strontium dialuminate (SrAl$_{4}$O$_{7}$) (C2/c, monoclinic), +1% isotropic strain within the (001) plane | r2SCAN meta-GGA | volume per atom 13.3 Å³ per atom; vs experiment: unstrained SrAl4O7 (C2/c): volume = 13.03 Å³/atom (diffraction)
C15 CsBi$_{2}$ | MACE-MPA-0 (machine-learned potential) | ΔH$_{f}$ -0.29 eV atom⁻¹